crystal & space group & system & theory & remark & result & lab value \\
\hline
chalcopyrite AgGaS$_2$ & - & $\mathrm{Ge_{S}}$ center, 1 in 16 & DD-PBE0 & doubtful & calculated largest E$_g$ near the Fermi energy 0.870 eV & undoped AgGaS2 (I-42d): band gap = 2.56 eV \\
alpha-quartz SiO$_2$ & P3$_2$21, no. 154 & $\mathrm{Li_{Si}}$ center, 16.7% Li & DFT-r2SCAN & doubtful: the cells may differ in a second way, such as a distortion that only some of them made, so their differences needn't come from the stated change & calculated largest E$_g$ near the Fermi energy 4.286 eV; calculated HOMO-LUMO gap 0.000 eV & undoped SiO2 (quartz, P3121): band gap = 9.0 eV (approximate) \\
Ca2MnI6 & - & neutral Mn-on-Ca antisite in a sheet, 36-atom cell & DFT (LDA) & - & calculated largest E$_g$ near the Fermi energy 1.807 eV; calculated HOMO-LUMO gap 1.807 eV & - \\
BeTe & R-3m & Se substituting for Te, 1 in 26 & TM & - & calculated largest E$_g$ near the Fermi energy 1.864 eV; calculated HOMO-LUMO gap 1.864 eV & undoped BeTe (F-43m): band gap = 2.8 eV \\
In2Ga2P3As & Amm2 & - & DFT-HSE06 & - & calculated largest E$_g$ near the Fermi energy 1.399 eV; calculated HOMO-LUMO gap 1.399 eV & - \\
delafossite AgAlO2 & R-3m & Ni substituting for Al, 25% Ni & DFT-r2SCAN & - & calculated largest E$_g$ near the Fermi energy 0.993 eV; calculated HOMO-LUMO gap 0.000 eV & undoped AgAlO2 (R-3m): optical gap = 3.6 eV (powder, diffuse reflectance) \\
β-Ga$_2$Se$_3$ & - & - & HSEsol & - & calculated largest E$_g$ near the Fermi energy 1.995 eV; calculated HOMO-LUMO gap 1.995 eV & band gap = 1.98 eV (β, 300 K, electrical) \\
ScTl2BiSe4 & P2/m & neutral Bi vacancy, 32-atom cell & DFT (LDA) & - & calculated largest E$_g$ near the Fermi energy 0.294 eV; calculated HOMO-LUMO gap 0.000 eV & - \\